crystal & symmetry & case & measured & theory & remark & result \\
\hline
WSe2 & - & sheet, two layers, turned 180°, Se over a hollow & - & PBE & - & calculated minimum direct energy gap 1.621 eV \\
GaSbAl2N2As2 & P3m1 & 1 + 1 superlattice & - & MS2 & - & electronic density of states near the Fermi level (within about 0.4 eV) 0.126 states/eV per atom \\
SrO2 & Cmcm & - & SrO2 (I4/mmm): volume 13.76 Å³/atom (diffraction) & PBEsol & - & V/N 17.1 Å^3/atom \\
orthorhombic ordered PdSi0.5Ge0.5 & Pmc2_1 & 1:1 superlattice & - & PET-OMat-S (machine-learned potential) & - & bulk elastic modulus 133 GPa \\
cubic ordered Mg0.25Cd0.75Se & P-43m & - & - & WC & - & directionally averaged hole effective mass (harmonic mean) 0.220 m_0 \\
zinc-blende GaSb & F-43m & - & shear modulus 34.2 GPa (isotropic average of measured elastic constants), Young's modulus 88 GPa (zincblende, isotropic polycrystal average), C11 88.3 GPa (300 K), C12 40.4 GPa (ZnS type, single crystal, adiabatic), C44 43.16 GPa (298 K, ultrasonic wave velocities), Poisson's ratio 0.3 (sphalerite) & LDA & - & modulus of rigidity (Hill average) 33.53 GPa; Young's modulus (Voigt–Reuss–Hill average) 84.08 GPa; c11 88.28 GPa; c12 41.21 GPa; c44 42.51 GPa; Poisson's ratio νH in the Hill approximation 0.254 \\
ordered InSe0.5S0.5 & - & 2D form, bilayer, 180° twist, S on top of In & - & BLYP+D3(BJ) & - & binding energy per unit area between the two layers 0.567 J/m2 \\
tetragonal Al2Co4WTi & P4/mmm & 2:2 superlattice & - & rSCAN & - & calculated band gap 0.00 eV \\
tetragonal lead(II) bromide & P4_2/mnm & - & - & PBEsol & doubtful & average electron effective mass 0.30 m_0 \\
Mo2TeSSe2 & R3m & 1 + 1 superlattice & - & optB88-vdW & - & bulk elastic modulus 47 GPa \\
Sn4SSe3 & Pm & - & - & rev-vdW-DF2 & - & lattice parameter a 4.429 angstrom; b-axis length 4.162 angstrom; c-axis length 11.63 angstrom; crystal density 5.763 g cm⁻³; average nearest-neighbor distance 2.739 angstrom; conventional unit cell angle β 90.04 ° \\
Ca3La3Pb2 & R-3m & 1 + 1 superlattice & - & AM05 & - & electronic density of states near the Fermi level (within about 0.4 eV) 0.860 states/eV per atom \\
MoTe2 & - & sheet, two layers, turned 180°, Te over Mo & - & LDA & - & binding energy per unit area between the two layers 0.249 J/m2 \\
monoclinic yttrium niobate & P2/c & - & YNbO4 (monoclinic fergusonite, C2/c): band gap 4.56 eV (powder, 300 K, diffuse reflectance) & PBEsol & - & calculated band gap 3.38 eV \\
monoclinic ordered ZnSe0.5S0.5 & Cm & - & - & r²SCAN & - & mean Se–neighbor distance (4 nearest neighbors) 2.435 angstrom \\
rhombohedral perovskite LAO & - & - & a = 3.791 Å (perovskite, 298 K, pseudo-cubic), density 6.51 g/cm³ (rhombohedral perovskite) & PBEsol & - & lattice parameter a 5.353 angstrom; c-axis length 13.04 angstrom; crystal density 6.583 g cm⁻³; average nearest-neighbor distance 2.016 angstrom; mean La–neighbor distance (12 nearest neighbors) 2.675 angstrom \\
gallium(II) sulfide & - & 2D form, bilayer, 180° twist, S on top of Ga & - & MS2 & - & ionization potential (IP) 6.18 eV \\
InAlPSb & P3m1 & - & - & PBEsol & - & electronic density of states near the Fermi level (within about 0.4 eV) 0.131 states/eV per atom \\
hexagonal PdCo & P-6m2 & 3:3 superlattice & - & PBEsol & - & crystal density 10.83 g cm⁻³; average nearest-neighbor distance 2.508 angstrom; lattice parameter a 2.637 angstrom; c-axis length 12.63 angstrom; mean Co–neighbor distance (12 nearest neighbors) 2.554 angstrom; mean Pd–neighbor distance (12 nearest neighbors) 2.683 angstrom \\
hcp titanium & - & - & a = 2.95, c = 4.688 Å (A3 (hcp)), density 4.54 g/cm³ (α (hcp), 293 K) & PBEsol & - & lattice parameter a 2.896 angstrom; c-axis length 4.582 angstrom; crystal density 4.778 g cm⁻³; average nearest-neighbor distance 2.836 angstrom; mean Ti–neighbor distance (12 nearest neighbors) 2.866 angstrom \\
trigonal ordered Al0.5Ga0.5As & P3m1 & 2:2 superlattice & - & PBEsol & doubtful & V/N 22.8 Å^3/atom \\
calcite-type indium borate & - & - & band gap 5.3 eV (calcite type, powder) & LAK & - & calculated band gap 3.89 eV \\
Ti4AlGaC2 & P-3m1 & 2 + 2 superlattice & - & PBEsol & - & crystal density 4.804 g cm⁻³; average nearest-neighbor distance 2.278 angstrom; lattice parameter a 3.041 angstrom; c-axis length 26.94 angstrom; mean Ga–neighbor distance (12 nearest neighbors) 2.925 angstrom; mean Al–neighbor distance (12 nearest neighbors) 2.956 angstrom \\
monoclinic BaPBr & Cc & - & - & SevenNet-l3i5 (machine-learned potential) & doubtful: it relaxed to a cell whose proportions differ from the given one's by over 8% & Debye temperature (elastic) 168.2 K \\
orthorhombic FeSeS & Pmn2_1 & - & - & PBE & - & average electron effective mass 1.46 m_0 \\
MoSTe & - & 2D form, untwisted bilayer, Te facing a hollow of the other layer & - & LDA & doubtful & EA 5.87 eV \\
fcc scandium & - & - & volume 23.41 Å³/atom (diffraction) & CHGNet 0.3.0 (machine-learned potential) & - & V/N 24.7 Å^3/atom \\
monoclinic NiCoGeSi & Pm & 2:2 superlattice & - & LDA & doubtful: it includes the strain energy of another functional's geometry & formation energy from the elements -0.47 eV atom⁻¹ \\
FeB-type titanium monosilicide & Pnma & - & - & rev-vdW-DF2 & - & electronic density of states near the Fermi level (within about 0.4 eV) 0.420 states/eV per atom \\
magnesium iodide & - & 2D form, bilayer, parallel stacking, I over Mg & - & HSE06 & - & ionization potential (IP) 7.00 eV \\
trigonal Bi2AuAgBa2 & P-3m1 & 2:2 superlattice & - & RPBE & - & bulk elastic modulus 34 GPa \\
orthorhombic AgAl & Pmma & 1:1 superlattice & AgAl (R-3m): volume 17.18 Å³/atom (diffraction) & WC & - & V/N 16.3 Å^3/atom \\